First-principles data

With TASK, we obtain for SnSi3 in P-3m1, #164 a calculated Eg^dir of 0.713 eV.
Calculations on SnLi2N2 in P-3m1, #164 with GW (G0W0 from PBE) yield a calculated Eg^dir of 3.171 eV.
With DD-RSH-CAM, we obtain for LuCuO2 in P63/mmc (-1.5% biaxial strain in the (10-10) plane) a calculated Eg^dir of 5.171 eV.
Calculations on barium metatitanate (BaTiO3) in R-3, #148 with B1WC yield a calculated Eg^dir of 5.153 eV. Experimentally, BaTiO3 (P4mm) has a smallest direct gap of 3.05 eV (298 K, optical absorption).
With HSE, we obtain for cadmium(II) telluride (CdTe) ((110) biaxial strain, ε = +1%) a calculated Eg^dir of 1.416 eV. In experiments on unstrained CdTe (β, F-43m), the band gap is 1.44 eV (300 K).
With DD-r2SCANH, we obtain for MgZnO2 in P-4m2 a calculated Eg^dir of 4.860 eV. When MgZnO2 (alloy, P63mc) is measured, the band gap is 4.5 eV (film).
With HSE, we obtain for KLaTi2O6 in C2/m a calculated Eg^dir of 5.153 eV.
With GW (G0W0 from r2SCAN), we obtain for Mg2BaO3 in Immm, #71 (8 GPa) a calculated Eg^dir of 5.543 eV.
Calculations on TiHfSe4 in C2/m, #12 (at the lattice parameters of HfSnSe4) with HSE yield a calculated Eg^dir of 0.797 eV.
Calculations on CdI2-type nickel(IV) oxide with LDA (remark: doubtful: it relaxed to a cell whose proportions differ from the given one's by over 8%) yield a calculated Eg^dir of 0.991 eV.
Calculations on Zn3S2Te in I-4m2 (-1% uniaxial strain along [001]) with HSE yield a calculated Eg^dir of 2.231 eV.
With rVV10, we obtain for magnesium gallium sulfide (MgGa2S4) in Cmcm, #63 (remark: doubtful: the gap is so narrow that the bands may be crossed or inverted) a calculated Eg^dir of 0.445 eV.